Calculated properties

According to r²SCAN, ZrCoZn₁₁ in C2/m has a ħω_p of 4.07 eV, a √⟨v_F²⟩ of 5.29 ×10⁵ m/s, a ρ0 × λ of 18.1 ×10⁻¹⁶ Ω m², a lowest plasma frequency ωp of 3.53 eV, a largest principal plasma frequency of 4.81 eV and a ρλ along the most favorable axis of 14.1 ×10⁻¹⁶ Ω m².

According to r²SCAN, Ca₂MgAu₂In₃ in Cm has a ħω_p of 4.26 eV, a √⟨v_F²⟩ of 7.00 ×10⁵ m/s, a ρ0 × λ of 20.5 ×10⁻¹⁶ Ω m², a lowest plasma frequency ωp of 4.01 eV, a largest principal plasma frequency of 4.63 eV and a ρλ along the most favorable axis of 17.7 ×10⁻¹⁶ Ω m².

At the r²SCAN level, CeY3N4 in Cmmm shows a ħω_p of 2.32 eV, a √⟨v_F²⟩ of 2.69 ×10⁵ m/s, a ρ0 × λ of 34.6 ×10⁻¹⁶ Ω m², a lowest plasma frequency ωp of 2.22 eV, a largest principal plasma frequency of 2.50 eV and a ρλ along the most favorable axis of 28.5 ×10⁻¹⁶ Ω m².

According to r²SCAN, TaZn₃ in Pm3̄m has a ħω_p of 4.87 eV, a √⟨v_F²⟩ of 6.81 ×10⁵ m/s and a ρ0 × λ of 15.0 ×10⁻¹⁶ Ω m².

According to r²SCAN, Ta₆NbAl in Cmmm has a ħω_p of 3.80 eV, a √⟨v_F²⟩ of 3.08 ×10⁵ m/s, a ρ0 × λ of 11.9 ×10⁻¹⁶ Ω m², a lowest plasma frequency ωp of 3.17 eV, a largest principal plasma frequency of 4.59 eV and a ρλ along the most favorable axis of 8.38 ×10⁻¹⁶ Ω m².

At the r²SCAN level, Zr₂TiNiPd₃As₄ in Pm shows a ħω_p of 1.08 eV, a √⟨v_F²⟩ of 2.23 ×10⁵ m/s, a ρ0 × λ of 105 ×10⁻¹⁶ Ω m², a lowest plasma frequency ωp of 0.82 eV, a largest principal plasma frequency of 1.30 eV and a ρλ along the most favorable axis of 74.0 ×10⁻¹⁶ Ω m².

At the r²SCAN level, Na₆IF₁₂ in R3̄ shows a ħω_p of 0.19 eV, a √⟨v_F²⟩ of 0.45 ×10⁵ m/s, a ρ0 × λ of 792 ×10⁻¹⁶ Ω m², a lowest plasma frequency ωp of 0.18 eV, a largest principal plasma frequency of 0.23 eV and a ρλ along the most favorable axis of 608 ×10⁻¹⁶ Ω m².

At the r²SCAN level, YNi5Sn2 in Immm shows a ħω_p of 3.63 eV, a √⟨v_F²⟩ of 3.08 ×10⁵ m/s, a ρ0 × λ of 13.0 ×10⁻¹⁶ Ω m², a lowest plasma frequency ωp of 3.53 eV, a largest principal plasma frequency of 3.72 eV and a ρλ along the most favorable axis of 11.8 ×10⁻¹⁶ Ω m².

At the r²SCAN level, TlCu₆S₄ in I4/mmm shows a ħω_p of 1.86 eV, a √⟨v_F²⟩ of 2.37 ×10⁵ m/s, a ρ0 × λ of 36.1 ×10⁻¹⁶ Ω m², a lowest plasma frequency ωp of 0.88 eV, a largest principal plasma frequency of 2.19 eV and a ρλ along the most favorable axis of 26.3 ×10⁻¹⁶ Ω m².

According to r2SCAN+U, Sr₄NiFe₃O₁₂ in Im3̄m has a ħω_p of 3.28 eV, a √⟨v_F²⟩ of 4.42 ×10⁵ m/s, a ρ0 × λ of 26.1 ×10⁻¹⁶ Ω m² and a current spin polarization of 92 %.

When SrRuO3 (Pnma) is measured, the plasma energy is 3.41 eV (film, Drude-Lorentz fit to ellipsometry). At the r²SCAN level, SrRuO₃ (SRO) in C2/c shows a ħω_p of 1.02 eV, a √⟨v_F²⟩ of 1.29 ×10⁵ m/s, a ρ0 × λ of 68.6 ×10⁻¹⁶ Ω m², a lowest plasma frequency ωp of 0.30 eV, a largest principal plasma frequency of 1.70 eV and a ρλ along the most favorable axis of 26.0 ×10⁻¹⁶ Ω m².

At the r²SCAN level, Ca₃Ir₄Ge₄ in Immm shows a ħω_p of 3.54 eV, a √⟨v_F²⟩ of 4.89 ×10⁵ m/s, a ρ0 × λ of 20.5 ×10⁻¹⁶ Ω m², a lowest plasma frequency ωp of 2.13 eV, a largest principal plasma frequency of 4.79 eV and a ρλ along the most favorable axis of 13.1 ×10⁻¹⁶ Ω m².

At the r²SCAN level, LaHgGe in C2/m shows a ħω_p of 3.06 eV, a √⟨v_F²⟩ of 4.51 ×10⁵ m/s, a ρ0 × λ of 24.8 ×10⁻¹⁶ Ω m², a lowest plasma frequency ωp of 2.44 eV, a largest principal plasma frequency of 3.61 eV and a ρλ along the most favorable axis of 18.1 ×10⁻¹⁶ Ω m².

At the r²SCAN level, TaCrSi in P6̄2m shows a ħω_p of 1.96 eV, a √⟨v_F²⟩ of 2.14 ×10⁵ m/s, a ρ0 × λ of 29.1 ×10⁻¹⁶ Ω m², a lowest plasma frequency ωp of 1.60 eV, a largest principal plasma frequency of 2.54 eV and a ρλ along the most favorable axis of 17.4 ×10⁻¹⁶ Ω m².

At the r2SCAN+rVV10 level, Y₄BTe₃ in Cmmm shows a ħω_p of 2.99 eV, a √⟨v_F²⟩ of 5.69 ×10⁵ m/s, a ρ0 × λ of 32.3 ×10⁻¹⁶ Ω m², a lowest plasma frequency ωp of 2.46 eV, a largest principal plasma frequency of 3.38 eV and a ρλ along the most favorable axis of 27.2 ×10⁻¹⁶ Ω m².

According to r²SCAN, Mg₄Pd₂Sn₅ in P2/m has a ħω_p of 5.97 eV, a √⟨v_F²⟩ of 9.00 ×10⁵ m/s, a ρ0 × λ of 13.8 ×10⁻¹⁶ Ω m², a lowest plasma frequency ωp of 4.60 eV, a largest principal plasma frequency of 7.71 eV and a ρλ along the most favorable axis of 9.73 ×10⁻¹⁶ Ω m².